Calculated properties

formula, symmetry, system, expt., theory, result
Ba2In2O5, Ima2, -, "a = 16.754, b = 6.105, c = 5.973 Å (diffraction, on the paper's own axes)", PBEsol, lattice parameter along the a axis 16.53 Å; b 6.135 Å; cell parameter along the c axis 5.955 Å
W3Mo2, No. 69, -, -, r2SCAN, lattice parameter along the a axis 3.160 Å; b 4.485 Å; cell parameter along the c axis 22.31 Å
CaGeN2, No. 122, -, "a = 5.426, c = 7.154 Å (chalcopyrite)", PBEsol, lattice parameter along the a axis 5.419 Å; cell parameter along the c axis 7.100 Å; crystallographic density Dx 4.483 g/cm3; average nearest-neighbor distance 2.004 Å; mean nearest-neighbour (NN) distance of germanium for a coordination number of 4 1.871 Å
GeSe, -, freestanding sheet, -, PBEsol, lattice parameter along the a axis 3.941 Å; b 4.057 Å; average nearest-neighbor distance 2.495 Å; thickness between the outermost atoms 2.646 Å; mean nearest-neighbour (NN) distance of selenium for a coordination number of 3 2.613 Å
CdZnTe2, P3m1, -, -, PBEsol, lattice parameter along the a axis 4.420 Å; cell parameter along the c axis 21.98 Å
GeSi3O8, No. 65, -, -, PBEsol, lattice parameter along the a axis 5.988 Å; b 6.035 Å; cell parameter along the c axis 5.466 Å
TiNbRu4Al2, No. 166, "Zn dopant on an Al site (Zn(Al)), 12.5% Zn-doped", -, LDA, lattice parameter along the a axis 4.270 Å; cell parameter along the c axis 20.90 Å; mean dopant–neighbour distance over the 8 closest atoms 2.632 Å; relative change in volume per atom -0.092 %
Ta2O5, No. 65, "N dopant on an O site (N(O)) (site 3 of 3), 5% N-doped", -, LDA, lattice parameter along the a axis 3.795 Å; b 12.97 Å; cell parameter along the c axis 3.838 Å; mean dopant–neighbour distance over the 2 closest atoms 1.917 Å; relative change in volume per atom 0.567 %
AlB2N3, No. 44, -, -, PBE, lattice parameter along the a axis 2.734 Å; b 8.216 Å; cell parameter along the c axis 3.938 Å; crystallographic density Dx 3.402 g/cm3; average nearest-neighbor distance 1.622 Å; smallest interatomic separation 1.575 Å
GaAl2As3, Imm2, -, -, PBEsol, lattice parameter along the a axis 4.026 Å; b 12.06 Å; cell parameter along the c axis 5.680 Å; crystallographic density Dx 4.195 g/cm3; average nearest-neighbor distance 2.461 Å; smallest interatomic separation 2.460 Å
NbRu3Al2, No. 65, -, -, PBEsol, lattice parameter along the a axis 4.287 Å; b 12.74 Å; cell parameter along the c axis 3.072 Å
W2AuAl5, No. 123, -, -, PBE, lattice parameter along the a axis 3.891 Å; cell parameter along the c axis 8.283 Å
Cd3SSeTe, No. 44, -, -, PBE, lattice parameter along the a axis 4.435 Å; b 4.437 Å; cell parameter along the c axis 18.66 Å; crystallographic density Dx 5.207 g/cm3; average nearest-neighbor distance 2.675 Å; smallest interatomic separation 2.608 Å
MgCd2ZnS4, No. 6, "Cl dopant on a S site (Cl(S)) (next to 1 Cd, 2 Mg and 1 Zn), doped with 25% Cl, biaxially strained by -1.2% in the (001) plane ({10-10} in parent hexagonal indices)", -, PBEsol, lattice parameter along the a axis 6.467 Å; b 3.950 Å; cell parameter along the c axis 8.057 Å; mean dopant–neighbour distance over the 4 closest atoms 2.851 Å; relative change in volume per atom 14.27 %
Pd2Si, No. 139, "Pt dopant on a Pd site (Pt(Pd)), doped at 1 in 16, biaxially strained by +1.5% in the (001) plane", -, PBEsol, lattice parameter along the a axis 4.062 Å; cell parameter along the c axis 5.541 Å; mean dopant–neighbour distance over the 10 closest atoms 2.686 Å; relative change in volume per atom 0.106 %
HfTaSe4, No. 164, "S dopant on a Se site (S(Se)) (next to 3 Hf), substituted fraction x = 1/16", -, r2SCAN+D3(BJ), lattice parameter along the a axis 3.610 Å; cell parameter along the c axis 12.41 Å; mean dopant–neighbour distance over the 3 closest atoms 2.512 Å; relative change in volume per atom -0.654 %
Al2PAs, No. 156, -, -, r2SCAN, lattice parameter along the a axis 3.935 Å; cell parameter along the c axis 19.42 Å
Ge5Si, No. 8, biaxially strained by +1.5% in the (11-20) plane ({110} in cubic notation), -, PBE, lattice parameter along the a axis 7.104 Å; b 4.017 Å; cell parameter along the c axis 10.03 Å
GaAlNP, No. 156, "Sn dopant on a Ga site (Sn(Ga)), substituted fraction x = 1/9", -, PBEsol, lattice parameter along the a axis 3.475 Å; cell parameter along the c axis 5.858 Å; avg. dopant–NN distance 2.152 Å; relative change in volume per atom 1.928 %
HfSeS, No. 8, "Sb dopant on a Se site (Sb(Se)) (site 1 of 2), 5.56% Sb-doped", -, PBE+D3(BJ), lattice parameter along the a axis 6.347 Å; b 10.98 Å; cell parameter along the c axis 5.949 Å; mean dopant–neighbour distance over the 3 closest atoms 2.867 Å; relative change in volume per atom -0.289 %
SnGe2Te3, No. 8, -, -, PBE, lattice parameter along the a axis 18.97 Å; b 4.310 Å; cell parameter along the c axis 4.500 Å; crystallographic density Dx 5.955 g/cm3; average nearest-neighbor distance 2.891 Å; β (conventional cell) 101.4 deg
HfNb2CN2, No. 164, -, -, PBEsol, lattice parameter along the a axis 3.149 Å; cell parameter along the c axis 7.672 Å
rocksalt CdO, -, -, "a = 4.695 Å (cubic), density 8.15 g/cm³ (rock-salt)", PBEsol, lattice parameter along the a axis 4.690 Å; crystallographic density Dx 8.267 g/cm3; average nearest-neighbor distance 2.345 Å; mean nearest-neighbour (NN) distance of oxygen for a coordination number of 6 2.345 Å
InGaAlP3, No. 20, "Zn dopant on a Ga site (Zn(Ga)), substituted fraction x = 1/4", -, PBEsol, lattice parameter along the a axis 5.552 Å; b 16.88 Å; cell parameter along the c axis 5.584 Å; mean dopant–neighbour distance over the 4 closest atoms 2.354 Å; relative change in volume per atom -0.336 %